Calculated properties

CuAu-ordered Ga2PAs (P-4m2); PET-OMAD-S (machine-learned potential) (remark: without LO-TO splitting); highest phonon wavenumber at q = 0 (without LO–TO splitting) 340 cm^-1
rhombohedral TlAlSSe (R3m), under biaxial strain of +0.75% in the (0001) plane; optB88-vdW (remark: without LO-TO splitting); highest phonon wavenumber at q = 0 (without LO–TO splitting) 348 cm^-1
rhombohedral Sb; PBEsol (remark: without LO-TO splitting); highest phonon wavenumber at q = 0 (without LO–TO splitting) 140 cm^-1; vs measured: highest zone-centre phonon 149.2 cm⁻¹ (rhombohedral beta-phase (grey arsenic type), Raman spectroscopy)
trigonal AlYO<sub>3</sub> (P3m1); LDA (remark: without LO-TO splitting); highest phonon wavenumber at q = 0 (without LO–TO splitting) 737 cm^-1